Calculated properties

According to LDA, Co3Pt2Cu3Al8 (Pmm2) (remark: doubtful: the smearing may have much effect on the result) has a magnetic moment of 0.0 μB/atom.
According to WC, YAu2Cd (Fm-3m) (remark: doubtful: it includes the strain energy of another functional's geometry) has a formation energy of -0.7 eV/atom.
At the PBE level, Be5Sc (No. 191) shows a lattice constant a of 4.522 Å, a lattice constant c of 3.523 Å, a density of 2.396 g/cm³ and a mean distance to the nearest neighbour of 2.262 Å. When Be5Sc (P6/mmm) is measured, a = 4.55, c = 3.5 Å (CaCu5 type) and the density is 2.381 g/cm³ (X-ray density).
According to PET-OMat-S (machine-learned potential), HfCo2 (No. 227) has a volume of 13 Å³/atom. In the lab, HfCo2 (Fd-3m) shows a volume of 13.68 Å³/atom (diffraction).